Experiment gives TiO2 (P42/mnm) a volume of 10.41 Å³/atom (diffraction).
Task: estimate the DFT (PBE) result for rutile TiO2 in P42/mnm.
Answer: volume 10.7 Å³/atom

Task: estimate the PET-MAD-S 1.6 (machine-learned potential) result for orthorhombic Li4CaB2O6 in No. 58.
Answer: volume 9.9 Å³/atom

In experiments on unstrained Lu2SiO5 (P21/c), the volume is 12.04 Å³/atom (diffraction).
Task: estimate the DFT (PBE) result for Lu2SiO5 in P21/c (-2.25% biaxial strain in the (001) plane).
Answer: volume 12.2 Å³/atom

Q: What does PET-OMat-S (machine-learned potential) give for triclinic Ge2BiSbTe5 in No. 1 (P1 chemical order, 56% hetero-pairs)?
A: The volume is 33.6 Å³/atom.

Task: estimate the MACE-MPA-0 (machine-learned potential) result for hexagonal MgZn3B in No. 191 (6 GPa).
Answer: volume 13.7 Å³/atom

Task: estimate the DFT (PBEsol) result for trigonal Sc2InGaO6 in No. 164 (under biaxial strain of -1% in the (0001) plane).
Answer: volume 12.0 Å³/atom

Q: What does SevenNet-0 (machine-learned potential) give for trigonal ZrHf2C3 in No. 164?
A: The volume is 12.8 Å³/atom.

In experiments on Ir (Fm-3m), the volume is 14.15 Å³/atom (diffraction).
Q: What does DFT (PBE) give for fcc iridium in No. 225?
A: The volume is 14.5 Å³/atom.

Q: What does PET-OMat-S (machine-learned potential) give for trigonal In2AlAsSb2 in No. 156 (2 GPa)?
A: The volume is 30.7 Å³/atom.

Q: What does SevenNet-0 (machine-learned potential) give for orthorhombic Na3Ag3P2 in No. 47?
A: The volume is 24.8 Å³/atom.

Task: estimate the rigid-ion Morse (force field) result for SnSiO4 in R-3m.
Answer: volume 22.3 Å³/atom

Q: What does MACE-MPA-0 (machine-learned potential) give for trigonal ordered In0.25Ga0.75N in No. 156?
A: The volume is 12.7 Å³/atom.

Q: What does PET-OMat-S (machine-learned potential) give for orthorhombic WTi3Si4 in No. 25 (4 GPa)?
A: The volume is 14.5 Å³/atom.

Q: What does DFT (PBEsol) give for tetragonal Ba3ZrTi2O9 in No. 99?
A: The volume is 13.3 Å³/atom.

Q: What does PET-MAD-S 1.6 (machine-learned potential) give for tetragonal AgCuGa2Se4 in No. 82 (under biaxial strain of +2% in the (001) plane)?
A: The volume is 23.6 Å³/atom.

Q: What does PBEsol+U give for RuVO4 in Cmmm (+1% biaxial strain in the (001) plane)?
A: The volume is 10.1 Å³/atom.

Task: estimate the DFT (PBE) result for tetragonal Ga3PAs2 in No. 119.
Answer: volume 22.7 Å³/atom

Measurements on unstrained SiC (51-layer polytype, R3m) find a volume of 10.34 Å³/atom (diffraction).
Task: estimate the MACE-MPA-0 (machine-learned potential) result for 4H-silicon carbide (under biaxial strain of -1% in the (11-20) plane).
Answer: volume 10.4 Å³/atom

Task: estimate the GFN1-xTB (tight binding) result for monoclinic TiMo2SnSe8 in No. 12 (remark: doubtful: it relaxed to a cell whose proportions differ from the given one's by over 8%).
Answer: volume 21.3 Å³/atom

In the lab, LiNbO3 (R3c) shows a volume of 10.63 Å³/atom (293 K, diffraction).
Task: estimate the MACE-MPA-0 (machine-learned potential) result for tetragonal lithium niobate in No. 99.
Answer: volume 13.4 Å³/atom

Q: What does DFT (PBEsol) give for trigonal GaAl5Sb6 in No. 156?
A: The volume is 29.2 Å³/atom.

Task: estimate the DFT (PBEsol) result for MgCoO2 in Pmc21 (-0.75% biaxial strain in the (001) plane).
Answer: volume 11.5 Å³/atom

Task: estimate the DFT (PBEsol) result for rhombohedral TiV2RuO6 in No. 146.
Answer: volume 9.9 Å³/atom

Q: What does WC give for zinc-blende Si0.5Ge0.5 (under biaxial strain of -1.6% in the (110) plane)?
A: The volume is 20.9 Å³/atom.

Experimentally, unstrained Si2N2O (Cmc21) has a volume of 11.76 Å³/atom (diffraction).
Task: estimate the DFT (PBEsol) result for orthorhombic disilicon dinitride oxide in No. 36 (under biaxial strain of +1% in the (100) plane).
Answer: volume 12.2 Å³/atom

Q: What does Stillinger-Weber (force field) give for HgZnSeTe in R3m?
A: The volume is 27.7 Å³/atom.

Q: What does PET-MAD-S 1.6 (machine-learned potential) give for TiSi4C5 in R3m?
A: The volume is 10.9 Å³/atom.

Task: estimate the DFT (PBEsol) result for cubic Au3Ge in No. 225 (15 GPa).
Answer: volume 16.1 Å³/atom

Task: estimate the MACE-MPA-0 (machine-learned potential) result for cubic KLaHfNbO6 in No. 216.
Answer: volume 13.7 Å³/atom

Task: estimate the PET-OMat-S (machine-learned potential) result for Nb2WRuO8 in Cmm2 (+1% biaxial strain in the (001) plane).
Answer: volume 12.0 Å³/atom

Task: estimate the rVV10 result for trigonal ZrSSe in No. 156.
Answer: volume 24.5 Å³/atom

Q: What does DFT (PBEsol) give for orthorhombic Pb2HfTiO6 in No. 25 (remark: doubtful)?
A: The volume is 13.3 Å³/atom.